Simulation summary

## TaFe3 intermetallic [#225]
EAM (force field) results
isotropic aggregate V_S: 2.438 km s⁻¹
Debye temperature from elastic constants: 355.8 K

## (10-10) NiAs-type SnCu surface, 3.6 Å thick film
DFT (LDA) results
remark: doubtful: it includes the strain energy of another functional's geometry
γ_surf: 1.0 J m-2

## Cd5Hg2SeTe6 [#44], neutral cadmium antisite on the mercury site, 28-atom cell, μ_i = μ_i(pure element)
DFT-r2SCAN results
formation enthalpy: -0.8 eV

## BiSb3S3Te3, freestanding sheet
HSE06@PBE results
remark: doubtful
EA: 4.0 eV

## tungsten aluminum nitride (WAlN2) [#156], (11-20) facet, 9.0 Å thick film
vdW-DF-C09 results
remark: doubtful: it includes the strain energy of another functional's geometry
γ_surf: 1.8 J m-2

## Mg2ZnCdTe4 [Pm]
DFT-HSE06 results
calculated energy band gap: 2.2 eV

## WMoS2Se2 [#8], freestanding sheet, 2-layer stack
optB88-vdW results
calculated E_g (direct): 1.013 eV
measured: WMoS2Se2 (alloy, P63/mmc): optical gap = 1.74 eV (nanostructure, UV-Vis absorbance)

## tantalum diarsenide [#12], neutral vacancy on the arsenic sublattice (5-fold site), supercell of 36 atoms, under arsenic-rich conditions
PET-MAD-S 1.6 (machine-learned potential) results
formation enthalpy: 2.9 eV